DFT results

Calculations on TiVSi2 (space group R-3m) with PET-MAD-S 1.6 (machine-learned potential) yield an elastic constant C44 of 112.4 GPa, a Poisson's ratio (Hill average) of 0.295, a longitudinal speed of sound in a polycrystal of 6.998 km/s, a transverse speed of sound in a polycrystal of 3.774 km/s and an elastic Debye temperature of 506.1 K.
Calculations on T′-Pr2CuO4 (space group I4/mmm) with LAK yield a density of states within about 0.2 eV of the Fermi level of 0.391 states/eV per atom, a spin polarisation near the Fermi level of 80.76 % and a largest spin moment on one atom of 1.715 μB. Experimentally, it has an ordered moment of 0.4 μB (for Cu, neutron diffraction).
Calculations on ScTaO4 (space group Cmmm) with PBEsol yield a computed smallest direct gap of 2.529 eV.
Calculations on MgP2O6 (space group P4_2/mnm) with MACE-MPA-0 (machine-learned potential) yield an elastic constant C44 of 165.2 GPa and a Poisson's ratio (Hill average) of 0.215.
Calculations on NbSnS4 (space group P-6m2) with rev-vdW-DF2 yield a formation energy of -0.69 eV/atom.
With GFN1-xTB (tight binding), we obtain for a two-dimensional structure of C (uniaxial strain of +4% in the sheet plane, transverse to the shortest primitive vector) (remark: without LO-TO splitting) a highest zone-center phonon of 1453 cm-1.
With optB88-vdW, we obtain for CdI2-type HfSe2 (strained +4.5% in shear between [11-20] and [0001]) an energy relative to the unstrained cell of 1.687 meV/atom and a shear stress of 0.472 GPa.
With AM05, we obtain for ZrNi2 (space group Fd-3m) a density of states within about 0.2 eV of the Fermi level of 1.023 states/eV per atom.
With PET-OMAD-S (machine-learned potential), we obtain for Ti3Hg (space group Pm-3m) a longitudinal speed of sound in a polycrystal of 4.446 km/s, a transverse speed of sound in a polycrystal of 2.041 km/s and an elastic Debye temperature of 266.7 K.
Calculations on ordered Zr1.5Ti1.5Hg (space group R32) (biaxial ε∥ = -1%, (10-10) plane) with LDA yield a lattice constant c of 9.085 Å, a density of 9.303 g/cm³, a mean distance to the nearest neighbour of 2.695 Å, a shortest distance from Zr to its first shell of neighbours of 2.626 Å, a longest distance from Zr to its first shell of neighbours of 3.303 Å and a strain normal to the (10-10) plane of 0.876 %.
With PBE+U, we obtain for CsPtCoF5 (space group Imma) a volume of 17.4 Å³/atom.
Calculations on ZnHfO3 (space group R3c) with optB88-vdW yield an electron effective mass of 0.40 m_e.
Calculations on Sc2AlGaO6 (space group Cm) with MACE-MPA-0 (machine-learned potential) yield a bulk modulus of 146 GPa.
Calculations on GeSi15 (space group P3m1) (+3.6% shear strain between [0001] and [11-20]) with RPBE yield a computed band gap of 0.37 eV.
Calculations on Hf2S2SeTe (space group Pm) with PBEsol (remark: doubtful: the average over energy may be far from the value at the Fermi level itself, and can even change the other way) yield a density of states within about 0.4 eV of the Fermi level of 0.335 states/eV per atom.
Calculations on Co2PtGe (space group Fm-3m) with SevenNet-l3i5 (machine-learned potential) yield a volume of 12.8 Å³/atom.